First-principles data

| crystal | symmetry | case | theory | remark | result | measured |
|---|---|---|---|---|---|---|
| PtCuPS2 | Cmc2_1 | - | PET-OMAD-S (machine-learned potential) | - | polycrystalline shear modulus in the Voigt-Reuss-Hill approximation 53.77 GPa; E_VRH 141.3 GPa; Poisson's ratio (Voigt–Reuss–Hill average) 0.314; longitudinal sound speed in the polycrystalline material 5.237 km s⁻¹; transverse elastic wave velocity in the polycrystal 2.726 km s⁻¹; θD^el 358.7 K | - |
| YRhCoP2 | I-4m2 | cell parameters taken from CaRhCoP2 | PBEsol+SOC | - | density of states N(E) averaged over approximately EF ± 0.2 eV 0.546 states/eV per atom; maximum local spin moment 0.756 μ_B; max. abs. orbital moment on a single atom 0.045 μ_B | - |
| In2S3 | R-3c | under biaxial strain of +1% in the (10-10) plane | DFT-PBEsol | - | average volume per atom 22.2 A^3/atom | unstrained In2S3 (R-3c): volume = 21.83 Å³/atom (diffraction) |
| LaNiP | I4_1md | - | DFT-HSE06 | - | formation enthalpy -1.31 eV/atom | - |
| Na3PTe4 | I-43m | - | SevenNet-l3i5 (machine-learned potential) | - | bulk modulus B0 17 GPa | - |
| K2PdH6 | Fm-3m | cell parameters taken from Rb2PdH6 | HSE03 | - | computed lowest direct bandgap 4.419 eV | - |
| CaYZn2Ge2 | P-3m1 | on the lattice of CaYCu2Ge2 | DFT-r2SCAN | doubtful: it relaxed to a cell whose proportions differ from the given one's by over 8% | lowest zone-center optical phonon frequency (negative if imaginary) 83.26 1/cm | - |
| NaAlNH | P6_3mc | - | DFT-PBEsol | - | bulk modulus B0 83 GPa | - |